C7H6ClNO5 (P-1): calculated and measured properties

Volume: calculated: r2SCAN+rVV10 10.21 Å³/atom | expt.: 10.83 Å³/atom (118 K, diffraction)